Formula, Space group, observed, Method, Average volume per atom [Å3/atom]
CuGeAsS, R3m, -, r2SCAN+rVV10, 19.8
Lu1 Ni5, #191, volume = 13.39 Å³/atom (diffraction), r²SCAN, 12.9